DFT results

compound, space group, system, functional, remark, result, experiment
Mg2Ga2S5, -, "sheet, two layers, parallel, S over S", DFT-LDA, -, ionization potential 5.62 eV, -
Ti2Co4CuRh, P4/mmm, superlattice with 1/1 periodicity, TM, doubtful: it includes the strain energy of another functional's geometry, energy of formation -0.28 eV per atom, -
MoP, P-6m2, -, DFT (PBEsol), -, volume 14.2 Å³ per atom, volume = 14.35 Å³/atom (diffraction)
BaAu3Ga, I4mm, -, AM05, doubtful: it includes the strain energy of another functional's geometry, energy of formation -0.48 eV per atom, -
In2Au4BiSb, Amm2, superlattice with 2/2 periodicity, r2SCAN meta-GGA, -, volume 22.4 Å³ per atom, -
Zr3Cd, Pm-3n, -, DFT (PBEsol), -, energy of formation -0.13 eV per atom, -
Ta, Im-3m, -, PET-MAD-S 1.6 (machine-learned potential), -, volume 18.1 Å³ per atom, volume = 18.01 Å³/atom (diffraction)
ZrTiNi4, Cmmm, -, vdW-DF-cx, -, density of states within about 0.4 eV of the Fermi level 0.951 states/eV per atom, -
Mn2Co2SiGe, P-6m2, 1 + 1 superlattice, DFT-LDA, -, elastic Debye temperature 481.9 K, -
BaLu2O2, I4/mmm, -, r2SCAN meta-GGA, -, density of states within about 0.4 eV of the Fermi level 0.449 states/eV per atom, -
BaSrAg4Al2, C2/m, superlattice with 2/2 periodicity, WC, doubtful: it includes the strain energy of another functional's geometry, energy of formation -0.23 eV per atom, -
Ag2Cd2InGa, Pm, -, r2SCAN meta-GGA, -, mean distance from Cd to its 12 nearest neighbours 3.088 Å, -
Zr2Si, P4/nmm, -, HSE06 hybrid DFT, -, elastic constant C33 295.9 GPa; elastic constant C44 81.83 GPa; Poisson's ratio (Hill average) 0.280; longitudinal speed of sound in a polycrystal 5.938 km/s; transverse speed of sound in a polycrystal 3.283 km/s; elastic Debye temperature 404.8 K, -
Zn4SSeTe2, I-4, -, r2SCAN meta-GGA, -, hole mass (harmonic mean over directions) 0.323 m_e, -
MgZnS2, P3m1, superlattice with 3/3 periodicity, r2SCAN meta-GGA, -, elastic Debye temperature 354.9 K, -
CaMgPN3, Cm, superlattice with 1/1 periodicity, SevenNet-0 (machine-learned potential), -, volume 12.7 Å³ per atom, -
LaAuO3, Ama2, -, TASK, -, median energy of the optical transitions 7.281 eV, -
ceria (CeO2), -, -, r2SCAN+D3(BJ)-ATM, -, energy of formation -3.74 eV per atom, "formation enthalpy = -1090.4 kJ/mol (cubic, 298 K)"
MgFePd2, Pmmm, -, PET-OMat-S (machine-learned potential), not the ground state, energy of formation -0.33 eV per atom, -
Rh2SnSiS2, P21, superlattice with 2/2 periodicity, HSE06 hybrid DFT, -, calculated band gap 0.27 eV, -
Ca2Pd2Al2SiGe, Pm, 1 + 1 superlattice, r2SCAN meta-GGA, -, density 4.488 g/cm³; mean distance to the nearest neighbour 2.633 Å; lattice constant a 5.819 Å; lattice constant b 4.259 Å; lattice constant c 7.214 Å; β of the conventional cell 112.1 °, -
Ti2Ta2C3, C2/m, -, PET-OMAD-S (machine-learned potential), -, bulk modulus 221 GPa, -
HfScNb2, Cmm2, -, vdW-DF2, -, density of states within about 0.4 eV of the Fermi level 1.655 states/eV per atom, -
RbHTe, P21/m, -, HSE06 hybrid DFT, -, volume 35.8 Å³ per atom, -
CaHfSb2, R-3m, -, DFT (PBEsol), -, energy of formation -0.75 eV per atom, -
ZrTiTa2V4Ge4, Pmm2, superlattice with 2/2 periodicity, DFT (PBEsol), -, energy of formation -0.56 eV per atom, -
Sr2H2O2ClBr, P3m1, -, r2SCAN meta-GGA, -, volume 19.4 Å³ per atom, -
ZrTiIr6, Fm-3m, superlattice with 1/1 periodicity, revTPSS, -, calculated band gap 0.00 eV, -
BaSrRuNbO6, F-43m, superlattice with 1/1 periodicity, SevenNet-l3i5 (machine-learned potential), -, shear modulus (Hill average) 68.68 GPa; Young's modulus (Hill average) 181.5 GPa; highest zone-centre vibration of the computed cell 724.8 cm⁻¹; Poisson's ratio (Hill average) 0.321; longitudinal speed of sound in a polycrystal 6.429 km/s; transverse speed of sound in a polycrystal 3.298 km/s, -
Cr3Sn, Pm-3n, -, SevenNet-0 (machine-learned potential), -, bulk modulus 224 GPa, -
FeCoPt2Ni2, P-6m2, 1 + 1 superlattice, PBEsol+SOC, -, net moment 1.12 μB per atom, -
Ge2AsP, Amm2, superlattice with 1/1 periodicity, r2SCAN meta-GGA, -, mean distance from As to its 5 nearest neighbours 2.583 Å, -